DFT results

trigonal Sn2CdSeTe2 (space group P3m1, trigonal) by PBE → ΔH_f -0.36 eV atom⁻¹
orthorhombic MnFeNi (space group Imm2, orthorhombic), -2.4% (001) biaxial strain by MEAM (force field) → strain energy 10.88 meV per atom, mean in-plane normal stress in the tension-positive convention -6.219 GPa
InGa2Al3P6 (space group Pm) by PBEsol (remark: doubtful) → conduction-band effective mass 0.39 m_e
trigonal TaNbCN (space group P3m1, trigonal) by PET-MAD-S 1.6 (machine-learned potential) → ΔH_f -0.53 eV atom⁻¹
2H-BaMnO3 (space group P63/mmc) by HSE06 → largest local spin magnetic moment μ_spin 2.975 μB [experiment: ordered moment = 1.31 μB (for Mn, 1.7 K, neutron powder diffraction)]
tetragonal scandium niobate (space group P-4m2, tetragonal), at 12 gigapascals by PET-OMat-S+D3(BJ) (machine-learned potential) → volume per atom 10.1 Å³ per atom
Pb2SnTiO6 (space group P4/mmm) by MACE-MPA-0 (machine-learned potential) → volume per atom 13.2 Å³ per atom
hexagonal Pd8Pb3Si (space group P-6m2, hexagonal), at 8 gigapascals by LDA → near-Fermi-level density of states (DOS, window half-width ≈ 0.4 eV) 0.446 states/eV per atom
monoclinic InAlSe2 (space group Cm, monoclinic), +2% [100] uniaxial strain, lateral dimensions fixed by GLLB-SC → direction-averaged hole mass m_h (harmonic mean) 0.388 m_e
hexagonal antiperovskite NaBa3N, -3% (10-10) biaxial strain by LDA → calculated E_gap 0.00 eV [experiment: unstrained NaBa3N (P63/mmc): band gap = 0 eV (metallic, no gap)]
trigonal MgCd2ZnS4 (space group P3m1, trigonal), uniaxial [1-100] strain of +1% by BLYP → calculated E_gap 1.63 eV
rhombohedral CoNi3Si4 (space group R3, rhombohedral), -1% (0001) biaxial strain by PBEsol → near-Fermi-level density of states (DOS, window half-width ≈ 0.2 eV) 0.269 states/eV per atom, strain energy 2.423 meV per atom, mean in-plane normal stress in the tension-positive convention -3.549 GPa
cubic cadmium oxide (space group Fm-3m, cubic) by PBE → volume per atom 13.7 Å³ per atom [experiment: volume = 12.95 Å³/atom (diffraction)]
orthorhombic Ni3AgCu2Bi2 (space group Pmm2, orthorhombic) by revPBE → near-Fermi-level density of states (DOS, window half-width ≈ 0.2 eV) 0.665 states/eV per atom
orthorhombic BaPbAsI (space group Pmm2, orthorhombic) by PBE → lattice parameter a 4.503 Å, b 5.456 Å, c-axis length 8.382 Å, theoretical density 4.405 g cm⁻³, average distance from each atom to its closest neighbor 3.063 Å
monoclinic PdNiSi2 (space group P21/m, monoclinic), +1.5% biaxial strain in (001), no Poisson relaxation by LDA → near-Fermi-level density of states (DOS, window half-width ≈ 0.2 eV) 0.311 states/eV per atom
rock-salt InN (space group Fm-3m) by SevenNet-0 (machine-learned potential) → volume per atom 13.1 Å³ per atom [experiment: InN (P63mc): volume = 15.39 Å³/atom (diffraction)]
tetragonal KLiHI (space group P4mm, tetragonal), -1.5% (100) biaxial strain by GW (G0W0@PBE) → calculated E_gap 5.71 eV
rhombohedral iron(III) oxide (space group R-3c, rhombohedral), +1% (10-10) biaxial strain by MACE-MPA-0 (machine-learned potential) → strain energy 1.778 meV per atom, mean in-plane normal stress in the tension-positive convention 2.653 GPa
trigonal In4ScAlAs5N (space group P3m1, trigonal) by PBEsol → volume per atom 24.9 Å³ per atom
tetragonal Co3Ni3Cd2N2 (space group P4mm, tetragonal) by PBEsol → total magnetic moment per atom 0.34 μB per atom
cubic perovskite rubidium cadmium chloride, with the lattice vectors of CsCdCl3 by vdW-DF-C09 → wavenumber of the lowest-lying optical phonon at the Brillouin zone centre (negative if imaginary) 44.00 cm⁻¹
tetragonal CsRbCl2 (space group P4/mmm, tetragonal) by PBE+D3(BJ) → conduction-band effective mass 0.38 m_e
orthorhombic Na3F2Cl (space group Immm, orthorhombic), ordered, space group Imm2 by PBEsol → volume per atom 15.8 Å³ per atom